First-principles data

We ran DFT-PBEsol on face-centered cubic platinum(001) surface (d_slab = 15.6 Å) and found that its vacuum work function is 5.79 eV. When Pt (Fm-3m) is measured, the work function is 5.65 eV (photoelectric effect and contact potential difference).
When a neutral Sb vacancy (VSb) in Br1 P1 Sb1 Tl1 (space group #160) (vs. pure elements, 28 atoms/cell) is calculated with DFT-PBEsol, the ΔEf is 1.57 eV.
We ran DFT-PBEsol on C1 Ge1 Si2(100) surface (space group #31) (d_slab = 6.5 Å) and found that its computed min. direct gap is 0.643 eV.
We ran MACE-MPA-0 (machine-learned potential) on TiMoN (space group I-4m2) (remark: without LO-TO splitting) and found that its highest-frequency Γ mode without LO–TO splitting is 592 1/cm.
We ran DFT-PBE on a neutral Mo vacancy (VMo) in B4 Mo1 Nb1 (space group #191) (vs. pure elements, 24 atoms/cell) (remark: doubtful: it includes the strain energy of another functional's geometry) and found that its ΔEf is -0.15 eV.
We ran DFT-PBE on As substituting for Se (next to 2 Nb and 1 W) in a sheet of NbWS2Se2 (under +1.6% of biaxial strain in its plane, 12.5% As) and found that its vertical distance between the top and bottom atoms is 3.405 angstrom, its mean dopant–neighbour distance over the 3 closest atoms is 2.616 angstrom and its ΔA_atom/A_atom is 0.000 %.
When a sheet of Ga2SeS (space group P63mc) (1 layer) is calculated with PBE+D3 (remark: doubtful), the VBM depth below vacuum is 5.62 eV.
When GaAl2P3 (space group Imm2) is calculated with GFN1-xTB (tight binding), the arithmetic mean of the Voigt and Reuss shear moduli is 36.94 GPa and the polycrystalline Young's modulus (Hill) is 93.44 GPa.
When neutral interstitial N (Nᵢ) in η-Hf₃N₂ (space group #166) (35-atom host supercell) is calculated with DFT-r2SCAN, the average DOS within approximately ±0.4 eV of the Fermi level is 0.263 states/eV per atom.
When N3 Ta1 V2 (space group #187) is calculated with rSCAN, the average DOS within approximately ±0.4 eV of the Fermi level is 0.138 states/eV per atom.
When neutral Si on the N site (SiN) in C1 Hf4 N2 Si1 (space group #12) (24-atom host supercell) is calculated with revPBE, the average DOS within approximately ±0.4 eV of the Fermi level is 0.346 states/eV per atom.
When an isolated sheet of Cr1 Se4 Ta3 Te4 is calculated with DFT (LDA) (remark: not the ground state), the mean nearest-neighbour (NN) spacing is 2.559 angstrom, the vertical distance between the top and bottom atoms is 3.957 angstrom, the lattice parameter a is 3.415 angstrom, the lattice parameter b is 12.02 angstrom, the mean Se–neighbor distance (3 nearest neighbors) is 2.527 angstrom and the mean Te–neighbor distance (3 nearest neighbors) is 2.745 angstrom.
When a thin (112̄0)-oriented layer of tantalum(III) nitride (TaN) (around 7 angstroms thick, outermost tantalum swapped out for niobium) is calculated with DFT-r2SCAN, the average DOS within approximately ±0.2 eV of the Fermi level is 0.479 states/eV per atom.
We ran DFT-PBE on Sb substituting for Ge (site 2 of 6) in PbSi5Ge6 (space group P3m1) (1 in 18) (remark: doubtful) and found that its average DOS within approximately ±0.4 eV of the Fermi level is 0.213 states/eV per atom.
We ran PET-OMat-S (machine-learned potential) on a neutral Si vacancy (VSi) (4-fold site) in gamma-trisilicon tetranitride (space group #227) (28-atom host supercell, Si-rich regime) (remark: doubtful: the cell, or its vacuum, may be too small for this result) and found that its ΔEf is 9.28 eV.
When the (110) surface of stishovite (silicon(IV) oxide) (d_slab = 9.0 Å) is calculated with DFT-HSE06, the VBM depth below vacuum is 9.04 eV. Experiment gives SiO2 (amorphous) an ionisation energy of 9.4 eV.
We ran DFT (LDA) on the (010) surface of GaAl3N4 (space group Cm) (4.7 Å film) and found that its E_vac − E_CBM is 3.85 eV.
We ran rVV10 on the (001) surface of tungsten digermanide (WGe₂) (space group #139) (d_slab = 12.4 Å) and found that its average DOS within approximately ±0.2 eV of the Fermi level is 0.752 states/eV per atom.
We ran DFT-r2SCAN on a neutral Na vacancy (VNa) in O3-sodium cobalt oxide (space group #166) (28-atom host supercell) and found that its computed widest DOS gap near the Fermi level EF is 1.446 eV and its computed electronic gap between occupied and empty levels is 0.000 eV.
We ran DFT-PBEsol on titanium monosilicide (TiSi) (space group #65) (at a (010) biaxial strain of +0.8%) and found that its lattice parameter a is 3.660 angstrom, its lattice parameter b is 4.063 angstrom and its length of lattice vector c is 3.816 angstrom.
When Li2HfF6 (space group P-31m) is calculated with HSE06@PBE, the computed min. direct gap is 10.13 eV.
We ran DFT-r2SCAN on Br substituting for O (site 1 of 4) in Y2TaNbO8 (space group C2) (1 in 16) and found that its lattice parameter a is 7.291 angstrom, its lattice parameter b is 11.25 angstrom, its length of lattice vector c is 5.261 angstrom, its average distance from the impurity site to its closest neighbour is 2.564 angstrom and its relative change in volume per atom is 8.028 %.
We ran PET-OMat-S (machine-learned potential) on a neutral Mg vacancy (5-fold site) in Mg4SnSiO8 (space group P2/m) (28-atom cell, from the pure elements) and found that its ΔEf is 7.15 eV.
We ran DFT (LDA) on the (100) surface of ceric oxide (CeO₂) (space group #141) (d_slab = 4.2 Å) and found that its E_surf is 0.81 J/m2. As measured, CeO2 (Fm-3m) has a mean surface energy of 1.16 J/m² (surface enthalpy, anhydrous surface, averaged over facets, calorimetry on nanoparticles).
We ran DFT (LDA) on O4 Pb1 Si1(100) surface (space group #31) (d_slab = 4.5 Å) and found that its E_surf is 1.39 J/m2.
We ran DFT-PBEsol on Al2 Ga2 N1 P1 Sb2 (space group #3) and found that its transverse elastic wave velocity in the polycrystal is 2.176 km s⁻¹ and its Debye temperature (elastic) is 264.4 K.
We ran SevenNet-0 (machine-learned potential) on Cd1 Co2 Si1(110) surface (space group #123) (d_slab = 7.9 Å) and found that its E_surf is 1.33 J/m2.
We ran CHGNet 0.3.0 (machine-learned potential) on the (11-20) surface of wurtzite AlN (space group P63mc) (9.4 Å film) and found that its E_surf is 1.67 J/m2.
We ran DFT-PBE on antifluorite sodium monosulfide (space group #225) and found that its computed min. direct gap is 2.457 eV.
When a neutral Sb vacancy (VSb) in B1 N2 Sb1 (space group #164) (32-atom host supercell) is calculated with SCAN (remark: doubtful), the net spin magnetic moment per cell is 3 μB.
We ran PET-MAD-S 1.6+D3(BJ) (machine-learned potential) on an isolated sheet of Bi1 Sb3 Se4 Te2 (space group #6) (N = 2 layers) and found that its cleaving energy is 0.34 J/m2.
We ran DFT (LDA) on Zn3CdCl8 (space group R-3m) and found that its c33 is 31.67 GPa, its c44 is 6.79 GPa and its Poisson's ratio (Voigt–Reuss–Hill average) is 0.297.